Calculated properties

[revPBE] Mn4WVHf2 in No. 166: magnetization M = 0.07 Bohr magnetons per atom
[r2SCAN meta-GGA] tetragonal VPbO3, ferromagnetic: magnetization M = 0.20 Bohr magnetons per atom
[PW91] Co3Ir in No. 36: magnetization M = 1.31 Bohr magnetons per atom
[PBE+U] SnCo4Li3O8 in No. 12: magnetization M = 0.31 Bohr magnetons per atom
[r2SCAN meta-GGA] CdMnO2 in R-3m, at 15 GPa: magnetization M = 1.25 Bohr magnetons per atom
[DFT (PBE)] NiCoFe2 in No. 123: magnetization M = 1.97 Bohr magnetons per atom
[DFT (PBE)] RuZrSr2O6 in No. 87, ε = +2.4% along [001], all other strain components zero: magnetization M = 0.20 Bohr magnetons per atom
[DFT (PBEsol)] α-FeNaO2 (remark: not the ground state): magnetization M = 1.18 Bohr magnetons per atom; vs experimental value: saturation moment per atom = 1.25 μB (in a saturating field, pulsed-field magnetization to 25 T)
[RPBE] RuLaBa2O6 in No. 2, 5 GPa: magnetization M = 0.30 Bohr magnetons per atom
[r2SCAN meta-GGA] CrBaOF4 in No. 43: magnetization M = 0.29 Bohr magnetons per atom
[DFT (PBEsol)] MnCoLi2O4 in No. 119: magnetization M = 0.50 Bohr magnetons per atom
[DFT (PBE)] Fe2In in Cmmm (remark: not the ground state): magnetization M = 0.00 Bohr magnetons per atom